Simulation summary

CaCuOS (Pmmm) (at 5 GPa) was studied in DFT-PBE, where its a-axis length equals 3.534 angstrom, its lattice parameter b equals 4.081 angstrom, its lattice parameter c equals 4.354 angstrom, its mass density equals 4.012 g/cm³, its mean NN distance equals 2.239 angstrom and its minimum distance from Ca to its nearest neighbors equals 2.699 angstrom.
Within DFT (r2SCAN), HfTi3Si4 (P21/m) (-1.5% uniaxial strain along [100]) is found to have an a-axis length of 4.983 angstrom, a lattice parameter b of 3.678 angstrom, a lattice parameter c of 13.28 angstrom, a mass density of 5.928 g/cm³, a mean NN distance of 2.491 angstrom and a minimum distance from Ti to its nearest neighbors of 2.558 angstrom.
Within DFT-PBEsol, Ga$_5$AlAs$_6$ (Cm) (+1.6% uniaxial strain along [001]) is found to have an a-axis length of 20.91 angstrom, a lattice parameter b of 4.009 angstrom, a lattice parameter c of 7.074 angstrom, a mass density of 4.920 g/cm³, a mean NN distance of 2.464 angstrom and a minimum distance from As to its nearest neighbors of 2.461 angstrom.
ordered In$_{0.25}$Ga$_{0.75}$Sb (Pm) was studied in DFT-PBE, where its a-axis length equals 7.345 angstrom, its lattice parameter b equals 4.451 angstrom, its lattice parameter c equals 7.729 angstrom, its mass density equals 5.329 g/cm³, its mean NN distance equals 2.710 angstrom and its ∠(a, c) of the conventional cell equals 90.01 degrees.
Within DFT-PBEsol, CoCu (Cm) is found to have an a-axis length of 10.89 angstrom, a lattice parameter b of 2.474 angstrom, a lattice parameter c of 4.971 angstrom, a mass density of 9.358 g/cm³, a mean NN distance of 2.418 angstrom and a ∠(a, c) of the conventional cell of 103.2 degrees.
CuGaAl (Fmmm) (-1.5% biaxial strain in the (001) plane) was studied in DFT-PBEsol, where its a-axis length equals 4.798 angstrom, its lattice parameter b equals 8.372 angstrom, its lattice parameter c equals 8.616 angstrom, its mass density equals 6.152 g/cm³, its mean NN distance equals 2.509 angstrom and its minimum distance from Ga to its nearest neighbors equals 2.553 angstrom.
RbNaH2O2 (Pm) (+2% biaxial strain in the (001) plane) was studied in DFT-PBE, where its a-axis length equals 4.380 angstrom, its lattice parameter b equals 4.212 angstrom, its lattice parameter c equals 6.110 angstrom, its mass density equals 2.209 g/cm³, its mean NN distance equals 1.506 angstrom and its minimum distance from Rb to its nearest neighbors equals 2.967 angstrom.
A sheet of BiSbTe3 was studied in DFT-PBEsol, where its a-axis length equals 4.291 angstrom, its lattice parameter b equals 7.442 angstrom, its mean NN distance equals 3.014 angstrom and its geometric thickness (center to center of the outermost atoms) equals 7.440 angstrom.
In the lab, PtBi2 (Pa-3) shows a = 6.69 Å (α cP12) and a density of 13.526 g/cm³ (pyrite, 298 K). Within DFT-PBEsol, pyrite-type PtBi$_2$ is found to have an a-axis length of 6.722 angstrom, a mass density of 13.40 g/cm³ and a mean NN distance of 2.777 angstrom.
HfZrTiN$_3$ (P3m1) (+0.8% uniaxial strain along [11-20]) was studied in DFT-PBEsol, where its a-axis length equals 3.139 angstrom, its lattice parameter c equals 7.619 angstrom, its mass density equals 9.143 g/cm³, its mean NN distance equals 2.188 angstrom, its minimum distance from N to its nearest neighbors equals 2.137 angstrom and its maximum first-shell bond length around nitrogen equals 2.288 angstrom.
Within DFT (r2SCAN), ordered Ga$_{0.2}$Al$_{0.8}$P (Imm2) is found to have an a-axis length of 3.872 angstrom, a lattice parameter b of 19.35 angstrom, a lattice parameter c of 5.472 angstrom, a mass density of 2.693 g/cm³, a mean NN distance of 2.369 angstrom and a minimum distance from Ga to its nearest neighbors of 2.368 angstrom.
In experiments on LaAuAl3 (I4mm) at ambient pressure, a = 4.366 Å (295 K). LaAuAl3 (I4mm) (at 6 GPa) was studied in DFT-PBEsol, where its a-axis length equals 4.249 angstrom, its lattice parameter c equals 10.69 angstrom, its mass density equals 7.172 g/cm³, its mean NN distance equals 2.613 angstrom, its minimum distance from La to its nearest neighbors equals 3.165 angstrom and its maximum first-shell bond length around lanthanum equals 3.896 angstrom.